We ran optB86b-vdW on beta-HfB₂O₅ and found that its E_f is -2.98 eV/atom.
We ran PBE0 on orthorhombic Ruddlesden–Popper La₄Ni₃O₁₀ [Cmce] and found that its V/N is 12.2 Å³ per atom. When it is measured, the volume is 12.16 Å³/atom (diffraction).
When orthorhombic TbMnO₃ is calculated with DFT-PBEsol, the static relative permittivity is 23.2. Experimentally, it has a static permittivity of 18.33 (single crystal, along b, 5 K, infrared reflectivity).
We ran DFT-r2SCAN on hexagonal Na3Sb [P63/mmc] and found that its E_f is -0.57 eV/atom. As measured, it has a formation enthalpy of -197.5 kJ/mol, or -0.5117 eV/atom (298 K).
When KAg2PS4 [I-42m] is calculated with revPBE, the V/N is 24.6 Å³ per atom. Measurements on it find a volume of 22.56 Å³/atom (diffraction).
We ran r2SCANh on chalcopyrite CdSiAs₂ (r2SCAN-optimized structure) and found that its calculated minimum direct energy gap is 1.56 eV. Experiment gives it a band gap of 1.55 eV (chalcopyrite, 298 K, direct).
When K2WO4 [C2/m] is calculated with MS2, the length of lattice vector a is 12.380 Å, the lattice parameter b is 6.117 Å, the unit-cell parameter c is 7.558 Å and the β angle is 115.94 deg. As measured, K2WO4 (C2/m) has a = 12.39, b = 6.105, c = 7.56 Å (crystal structure determination, on the paper's own axes).
We ran HSEsol on wurtzite ZnO [P63mc] and found that its highest zone-center phonon frequency with LO-TO splitting is 599 cm^-1. In the lab, it shows a zone-centre LO phonon of 583 cm⁻¹ (wurtzite, E1, bulk, Raman).
We ran r2SCAN0 on wurtzite CdSe [P6₃mc] and found that its E_f is -0.86 eV/atom. Measurements on CdSe (P63mc) find a formation enthalpy of -143.1 kJ/mol (α, 298.15 K, selected value from second and third law evaluations, vapour pressure and EMF).
We ran vdW-DF2 on rocksalt NaF [Fm3̄m] and found that its bulk modulus B_0 is 50 GPa. When it is measured, the bulk modulus is 48.5 GPa (single crystal, 300 K, from measured single-crystal elastic constants).
We ran OFR2 on AlSb [F-43m] and found that its TO phonon frequency at Γ is 316 cm^-1. When it is measured, the zone-centre TO phonon is 318.8 cm⁻¹ (zincblende, 300 K, infrared reflection or Raman).
When orthorhombic NaSc(SeO₃)₂ [Pnma] (r2SCAN-optimized structure) is calculated with DFT-HSE06, the calculated band gap E_g is 5.37 eV. In experiments on NaSc(SeO3)2 (Pnma), the optical gap is 5.5 eV (298 K, UV-vis diffuse reflectance).
When ZrCl4 [P2/c] is calculated with BLYP (remark: it relaxed far from the starting structure), the V/N is 87.7 Å³ per atom. Experiment gives it a volume of 27.82 Å³/atom (diffraction).
When monoclinic CsBi₄Te₆ [C2/m] is calculated with revPBE (remark: it relaxed far from the starting structure), the V/N is 41.0 Å³ per atom. Experiment gives CsBi4Te6 (C2/m) a volume of 36.49 Å³/atom (293 K, diffraction).
When karrooite (MgTi2O5) [Cmcm] (on the r2SCAN structure) is calculated with r2SCANh, the calculated band gap E_g is 4.16 eV. When it is measured, the band gap is 3.6 eV (298 K).
When hexagonal LuMnO₃ [P6₃cm] is calculated with DFT-HSE06, the calculated band gap E_g is 2.68 eV. Experiment gives it a band gap of 1.1 eV (single crystal, onset of optical conductivity).